Within GGA-PBE, orthorhombic CuInPI (space group I212121) (+3% shear, axes [010] and [001]) (remark: doubtful: the gap is so narrow that the bands may be inverted) is found to have a harmonic mean of the directional hole effective masses of 0.168 m₀.
Within GGA-PBE, rhombohedral Zn7Se2Te5 (space group R3m) (under biaxial strain of -2.4% in the (0001) plane, other dimensions fixed) is found to have a harmonic mean of the directional hole effective masses of 0.221 m₀, a strain energy per atom of 12.47 meV/atom and an average in-plane stress (tensile positive) of -3.027 GPa.
AgAlSSe (space group R3m) was studied in LAK, where its harmonic mean of the directional hole effective masses equals 0.542 m₀.
cubic perovskite PbSnO3 (space group Pm-3m) was studied in r²SCAN (remark: doubtful), where its harmonic mean of the directional hole effective masses equals 1.430 m₀.
Within WC, monoclinic ordered Sn0.25Si0.75O2 (space group C2/m) (+1% isotropic strain within the (100) plane) is found to have a harmonic mean of the directional hole effective masses of 1.314 m₀, a strain energy per atom of 2.520 meV/atom and an average in-plane stress (tensile positive) of 4.563 GPa.
half-Heusler TiCoSb (space group F-43m) (2 GPa) was studied in r²SCAN+rVV10, where its harmonic mean of the directional hole effective masses equals 0.711 m₀. Measurements on TiCoSb (half-Heusler C1b, F-43m) at ambient pressure find a hole mass of 0.59 m_e (single crystal, light holes, ARPES).
tetragonal ordered Hf0.5Zr0.25Ti0.25S2 (space group P-42m) (5 GPa) was studied in mBJ (remark: doubtful), where its harmonic mean of the directional hole effective masses equals 0.661 m₀.
tetragonal ordered Ba0.5Sr0.5TiO3 (space group P4mm) (+3% isotropic strain within the (001) plane) was studied in AM05 (remark: doubtful), where its harmonic mean of the directional hole effective masses equals 1.166 m₀.
orthorhombic perovskite BaTiO3 (+4.5% strain applied along the [100] axis) was studied in GLLB-SC, where its harmonic mean of the directional hole effective masses equals 1.410 m₀.
Within PBEsol+D3, LiSe2O2Cl (space group Imm2) (on the lattice of LiS2O2Cl) is found to have a harmonic mean of the directional hole effective masses of 0.979 m₀.
orthorhombic GeHf3O8 (space group Pmmm) was studied in PBE+U, where its harmonic mean of the directional hole effective masses equals 2.100 m₀.
monoclinic ordered CdTe0.75S0.25 (space group Cm) was studied in r²SCAN, where its harmonic mean of the directional hole effective masses equals 0.253 m₀.